{"formula": "aluminum monoxycarbide (Al2CO)", "sg": "R-3m, No. 166", "case": "+3% (11-20) biaxial strain, out-of-plane dimension fixed", "xc": "TPSS", "calculated smallest direct gap [eV]": 0.412}
{"formula": "Mg2SrPAs", "sg": "P3m1, No. 156", "xc": "DFT-HSE06", "calculated smallest direct gap [eV]": 2.643, "hole mass (harmonic mean over directions) [m_e]": 0.313, "shear modulus (Hill average) [GPa]": 41.36, "Young's modulus (Hill average) [GPa]": 99.22, "elastic constant C11 [GPa]": 110.9, "elastic constant C12 [GPa]": 32.61}
{"formula": "MoW3S3Se5", "sg": "P3m1, No. 156", "case": "-1% (0001) biaxial strain", "xc": "GFN1-xTB (tight binding)", "remark": "doubtful: it relaxed to a cell whose proportions differ from the given one's by over 8%", "calculated smallest direct gap [eV]": 1.176}
{"formula": "BaSrSeTe", "sg": "R3m, No. 160", "xc": "MS2", "calculated smallest direct gap [eV]": 2.489}
{"formula": "AlInCu2S4", "sg": "I-42m, No. 121", "xc": "DFT-HSE06", "calculated smallest direct gap [eV]": 1.793, "hole mass (harmonic mean over directions) [m_e]": 0.544}
{"formula": "Al5In2As5P2", "sg": "R3m, No. 160", "xc": "DFT-HSE06", "calculated smallest direct gap [eV]": 1.858}
{"formula": "Li2MgGeTe4", "sg": "I-4", "case": "+2% biaxial strain in the (001) plane, other dimensions held", "xc": "r2SCANh", "calculated smallest direct gap [eV]": 2.162}
{"formula": "B20 RuGe", "sg": "P213", "case": "+1% uniaxial strain along [110], other dimensions held", "measured": "unstrained RuGe (B20 cubic, P213): band gap = 0.15 eV (ceramic, electrical resistivity)", "xc": "DFT-r2SCAN", "calculated smallest direct gap [eV]": 0.267}
{"formula": "Al2MgBa2As4", "sg": "C2/m, No. 12", "xc": "sX-LDA", "calculated smallest direct gap [eV]": 0.851}
{"formula": "MgCaPH", "sg": "R-3m, No. 166", "case": "+2% (11-20) biaxial strain", "xc": "DFT-HSE06", "calculated smallest direct gap [eV]": 3.022, "energy relative to the unstrained cell [meV/atom]": 4.763, "mean in-plane stress, positive in tension [GPa]": 1.993}
{"formula": "YScInN3", "sg": "P3m1", "case": "-3% biaxial strain in the (0001) plane", "xc": "DFT-HSE06", "calculated smallest direct gap [eV]": 2.858}
{"formula": "MgHg3S3Te", "sg": "Pmn21", "xc": "DFT-HSE06", "calculated smallest direct gap [eV]": 1.155}